Simulation summary

Q: What does DFT-PBEsol give for Al5SiS4 (space group I4/m, No. 87) (pressurized to 12 GPa)?
A: The theoretical E_gap is 0.00 eV.

Q: What does evGW0@r2SCAN give for MgRh2S4 (space group Fd-3m)?
A: The theoretical E_gap is 1.71 eV.

Q: What does WC give for AgCu2PSe4 (space group I-42m, No. 121) (remark: doubtful: the gap is so narrow that the bands may be crossed or inverted)?
A: The theoretical E_gap is 0.04 eV.

Task: estimate the DFT (r2SCAN) result for Ba4Ni (space group Fdd2) (+1% biaxial strain in the (001) plane).
Answer: theoretical E_gap 0.00 eV

Task: estimate the DFT (r2SCAN) result for SrTlB2O6 (space group R-3, No. 148).
Answer: theoretical E_gap 0.00 eV

Q: What does SOGGA give for MoNi5 (space group Cmmm)?
A: The theoretical E_gap is 0.00 eV.

Task: estimate the hybrid DFT (HSE06) result for ordered Si0.25Ge0.75 (space group P-4m2, No. 115).
Answer: theoretical E_gap 0.98 eV

In experiments on PdSe2 (layered pentagonal, Pbca), the band gap is 0.5 eV (optical transmission and reflection).
Q: What does HSE12s give for 1T-palladium diselenide?
A: The theoretical E_gap is 0.00 eV.

Q: What does TASK give for C28H26Sn2 (space group P-1, No. 2)?
A: The theoretical E_gap is 1.19 eV.

Task: estimate the DFT-PBEsol result for CrNb2CN2 (space group I4/mmm, No. 139).
Answer: theoretical E_gap 0.00 eV

Task: estimate the HSE12s result for Pd3Au2Ga2 (space group C2/m) (-3% uniaxial strain along [001], other dimensions held).
Answer: theoretical E_gap 0.00 eV

Q: What does DFT-PBEsol give for ordered Cd0.5Zn0.5S (space group P3m1, No. 156) ((0001) plane strained biaxially by -1%)?
A: The theoretical E_gap is 1.25 eV.

Q: What does DFT (r2SCAN) give for Sc2MnIr3 (space group P-3m1)?
A: The theoretical E_gap is 0.00 eV.

Task: estimate the DFT (LDA) result for Zr2VAg (space group P4/mmm).
Answer: theoretical E_gap 0.00 eV

Q: What does hybrid DFT (HSE06) give for NbVB6 (space group Cm, No. 8) (at the lattice parameters of MnVB6)?
A: The theoretical E_gap is 0.00 eV.

Q: What does WC give for Mg3CuN (space group Pm-3m, No. 221)?
A: The theoretical E_gap is 0.00 eV.